formula; space group; method; heat of formation [eV/atom]; experimental value
CuMg3O4; No. 221; r²SCAN; -2.4; -
Sn2SeS; No. 11; r2SCAN+rVV10; -0.5; -
phosphoryl dibromide fluoride; No. 14; HSE06+D3; -1.4; -
Mn2FeTaO6; R3; HSE; -2.3; -
MnAlB4; No. 191; r²SCAN; -0.2; -
Cs2SiO2(OH)2; P-1; r²SCAN; -2.0; -
NbV3O8; No. 65; HSE; -2.7; -
Sr3MoN4; No. 61; HSE; -0.9; -
KTaOCl4; C2; r²SCAN; -2.1; -
silicon monophosphide; No. 160; r²SCAN; -0.2; SiP (Cmc21): formation enthalpy = -15 kcal/mol, or -0.325 eV/atom
Ca3LaAu4; No. 229; r²SCAN; -0.8; -
germanium(II) selenide; No. 63; r2SCAN+rVV10; -0.2; GeSe (Pnma): formation enthalpy = -50.3 kJ/mol (298.15 K, fluorine combustion calorimetry)
FeSiB; No. 58; r²SCAN; 0.0; -
Na3Ca4(PO4)3(TeO3); No. 173; r²SCAN; -2.7; -
UO2; Fm-3m; r²SCAN; -3.7; formation enthalpy = -1085 kJ/mol, or -3.748 eV/atom (298 K)
FeS2Cl5; No. 1; r²SCAN; -0.6; -
KMo3Se3; No. 176; r²SCAN; -0.8; -
TiCo7; Fm-3m; GGA-PBEsol; -0.1; -
Sm2CuS; Cmcm; r2SCAN+rVV10; -1.3; -
Ag2HgGeO4; No. 42; r²SCAN; -0.7; -
Sr3P4; No. 43; r2SCAN+rVV10; -1.2; -
Ti2VC3; P-3m1; r²SCAN; -0.8; -
PrCoB; No. 129; r2SCAN+rVV10; -0.4; -
DyFe2Al10; Cmcm; r²SCAN; -0.3; -